Computed values

When the bismuth aluminum oxide BiAlO3 (R3m, no. 160) is calculated with r²SCAN, the mass density is 8.40 g/cm³, the E_hull (compound itself excluded from the hull) is 56 meV per atom and the atomization energy per atom is 5.14 eV/atom. Measurements on BiAlO3 (perovskite, R3c) find a density of 8.201 g/cm³ (from unit-cell volume). When LaRuN (P42/mmc) is calculated with r²SCAN, the volume per atom is 18.1 Å³ per atom. When heterogenite-3R (CoO2H) is calculated with r²SCAN+U, the volume per atom is 7.6 Å³ per atom. As measured, CoO2H (P63/mmc) has a volume of 7.77 Å³/atom (diffraction). We ran G₀W₀@r²SCAN on tetragonal BiOCl (P4/nmm, no. 129) (start: r²SCAN) and found that its G0W0-corrected r2SCAN minimum direct band gap is 4.39 eV and its smallest vertical gap minus band gap by single-shot GW on r2SCAN orbitals is 0.36 eV. Experimentally, BiOCl (P4/nmm) has a smallest direct gap of 3.5 eV (298 K, optical absorption). We ran r²SCAN on Cs2Sr2(CO3)3 (I213, no. 199) and found that its E_f is -2.24 eV/atom. We ran r²SCAN on the Mg-Au-In compound MgAuIn (F-43m, no. 216) and found that its volume per atom is 22.4 Å³ per atom. We ran r²SCAN on CaBeB2O5 (P21/c, no. 14) and found that its E_f is -2.95 eV/atom. When the rubidium telluride Rb2Te5 (C2/m, no. 12) is calculated with evGW0 from r²SCAN, the minimum direct band gap (evGW0) is 1.33 eV.